DFT results

With r²SCAN, we obtain for CuMnO2 (No. 2) (+1% biaxial strain in the (001) plane) a lattice constant a of 2.907 Å, a lattice constant b of 3.161 Å, a lattice constant c of 5.863 Å, a density of 5.366 g/cm³, a mean distance to the nearest neighbour of 1.855 Å and a shortest distance from Mn to its first shell of neighbours of 1.930 Å. Experiment gives CuMnO2 (triclinic distorted delafossite, C-1 setting, P-1) a = 5.575, b = 2.88, c = 5.893 Å (2 K, neutron powder diffraction, on the paper's own axes). Experiment gives unstrained CuMnO2 (crednerite, C2/m) a density of 5.46 g/cm³ (calculated from X-ray cell).